DFT results

Q: What does DFT (LDA) give for orthorhombic In5GaAl2P6Sb2 (Fmm2) (remark: doubtful: it includes the strain energy of another functional's geometry)?
A: The mixing enthalpy with respect to Pmm2 Ga3AlP3Sb and Pmm2 In3AlP3Sb is 1.449 meV atom⁻¹.

Q: What does MACE-MPA-0 (machine-learned potential) give for monoclinic GaAlIn2O6 (Cm)?
A: The ΔH_f is -2.05 eV per atom.

Task: estimate the DFT-PBEsol result for neutral antisite Nb on the Al sublattice (NbAl) in orthorhombic AlNbO4 (Pnc2) (supercell of 48 atoms).
Answer: total spin magnetic moment of the cell 2 μB and maximum local spin moment 0.374 μB

Q: What does DFT-PBEsol give for a neutral vacancy on the Nb sublattice (VNb) (site 1 of 2) in rhombohedral ZrNb3C4 (R-3m) (supercell of 32 atoms)?
A: The DOS within ~0.4 eV of E_F is 0.305 states/eV per atom.

Q: What does r²SCAN+rVV10 give for the (110) surface of L21 VMn2Al (d_slab = 8.2 Å) (remark: doubtful)?
A: The magnetization M is 0.99 μ_B/atom.

Task: estimate the DFT-PBE result for the (110) surface of Rb2NiF6 (Fm-3m) (8.9 Å film) (remark: doubtful: it includes the strain energy of another functional's geometry).
Answer: surface energy γ 0.20 J/m^2

Task: estimate the PET-OMAD-S (machine-learned potential) result for NaCl-type SnSe.
Answer: volume per atom 26.3 Å³ per atom
In experiments on SnSe (Fm-3m), the volume is 27.27 Å³/atom (diffraction).

Q: What does DFT-r2SCAN give for the (11-20) surface of wurtzite AlN (P63mc) (6.3 Å film) (remark: doubtful: it includes the strain energy of another functional's geometry)?
A: The surface energy γ is 2.45 J/m^2.

Q: What does DFT-PBEsol give for orthorhombic Ga2AsBr (Pmn21)?
A: The computed VBM–CBM gap is 0.65 eV.

Q: What does revPBE give for the (11-20) surface of trigonal CdZn3S2Se2 (P3m1) (d_slab = 6.0 Å)?
A: The E_vac − E_CBM is 3.66 eV.

Task: estimate the optB88-vdW result for the (110) surface of orthorhombic PtAgCuZn (Pmm2) (d_slab = 8.9 Å).
Answer: DOS within ~0.2 eV of E_F 0.366 states/eV per atom

Task: estimate the DFT-r2SCAN result for tetragonal NaAgPtH4 (I-4m2).
Answer: ΔH_f -0.17 eV per atom

Q: What does HSE06@PBE give for C incorporated on the N sublattice (CN) (4-fold site) in orthorhombic Zr3N2O3 (Cmc21) (with 12.5% carbon) (remark: doubtful)?
A: The computed HOMO-LUMO energy gap ΔE_HL is 1.406 eV.

Q: What does DFT-PBEsol give for a slab model of the (001) surface of TiO2 (about 9 Å thick, with selenium in place of the outermost oxygen)?
A: The ionization energy is 6.66 eV.

Q: What does vdW-DF give for monoclinic Cs2CrFeCl6 (C2/m) (remark: doubtful: it includes the strain energy of another functional's geometry)?
A: The ΔH_f is -1.67 eV per atom.

Task: estimate the DFT-PBE result for La2CoRuO6 (P21/c).
Answer: lattice parameter a 5.550 Å, length of lattice vector b 5.748 Å, cell length c 9.620 Å, ρ_calc 7.063 g/cm3, mean nearest-neighbour distance 2.102 Å and conventional unit-cell parameter β 125.1 deg
Experimentally, it has a = 5.572, b = 5.629 Å (neutron powder diffraction, on the paper's own axes).

Q: What does DFT-PBE give for the (11-20) surface of hexagonal ScCrC2 (P63/mmc) (d_slab = 6.5 Å) (remark: doubtful)?
A: The DOS within ~0.2 eV of E_F is 0.701 states/eV per atom.

Task: estimate the rev-vdW-DF2 result for S incorporated on the Se sublattice (SSe) (next to 2 Hf and 1 Sn) in monoclinic HfSnSe4 (P2/m) (1-in-16 replacement) (remark: doubtful: it includes the strain energy of another functional's geometry).
Answer: substitutional energy -0.50 eV

Q: What does DFT-PBE give for the (110) surface of half-Heusler MnCoSb (F-43m) (d_slab = 10.3 Å)?
A: The magnetization M is 1.01 μ_B/atom.

Task: estimate the PBE+D3(BJ) result for monoclinic Hf2Sn2S3TeSe4 (Pm).
Answer: DOS within ~0.4 eV of E_F 0.211 states/eV per atom and mixing enthalpy with respect to Pm Hf2Sn2S3Se5 and Pm Hf2Sn2S3Te5 -5.767 meV atom⁻¹

Q: What does r²SCAN+rVV10 give for monoclinic TaNbWS6 (Cm) (remark: doubtful)?
A: The DOS within ~0.2 eV of E_F is 0.179 states/eV per atom.

Q: What does WC give for orthorhombic MgZr3Si4 (Imm2)?
A: The DOS within ~0.4 eV of E_F is 0.375 states/eV per atom.

Task: estimate the DFT-PBE result for vanadium incorporated on the Sn sublattice in tetragonal HfSnSi2O8 (I-4m2) (1-in-4 replacement).
Answer: lattice parameter a 6.600 Å, cell length c 6.015 Å, mean distance between the dopant and its 8 nearest neighbours 2.131 Å and volume change per atom -1.269 %

Task: estimate the PET-OMAD-S (machine-learned potential) result for neutral antisite Si on the Pt sublattice (SiPt) in orthorhombic HfPtSi2 (Pmc21) (32-atom supercell, referenced to the pure elements).
Answer: E_form 2.01 eV

Q: What does r²SCAN+D3(BJ)-ATM give for a freestanding sheet of hexagonal MoPBr (P63mc) (1 layer thick)?
A: The computed smallest direct gap is 0.384 eV.

Q: What does DFT-PBEsol give for a neutral vacancy on the Sc sublattice (VSc) in rhombohedral ScBiAl2O6 (R3) (40-atom supercell, referenced to the pure elements) (remark: doubtful)?
A: The E_form is 10.84 eV.

Q: What does DFT-PBE give for orthorhombic PbMnO4 (Cmmm) (in-plane biaxial strain of -1.2%, (001)-oriented, i.e. {001} in the tetragonal setting)?
A: The maximum local spin moment is 2.462 μB.

Task: estimate the RPBE result for the (010) surface of orthorhombic In2GaAsSb2 (Imm2) (d_slab = 20.2 Å).
Answer: ionization energy 4.33 eV

Q: What does PBEsol+D3(BJ) give for the (110) surface of thortveitite-type Cd2As2O7 (d_slab = 16.4 Å)?
A: The E_vac − E_CBM is 5.32 eV.

Task: estimate the HSE06@PBE result for the (11-20) surface of Ga2S3 (R-3) (9.3 Å film) (remark: doubtful: the cells may differ in a second way, such as a distortion that only some of them made, so their differences needn't come from the stated change).
Answer: computed VBM–CBM gap 2.00 eV
As measured, bulk Ga2S3 (α) has a band gap of 3.42 eV (77 K, transmission and reflectivity).

Q: What does DFT (LDA) give for the (11-20) surface of hexagonal HfSiC2 (P63mc) (d_slab = 6.6 Å)?
A: The computed smallest direct gap is 1.121 eV.

Q: What does DFT (LDA) give for the (001) surface of tetragonal GeSiO4 (P-421m) (d_slab = 11.2 Å)?
A: The E_vac − E_CBM is 5.70 eV.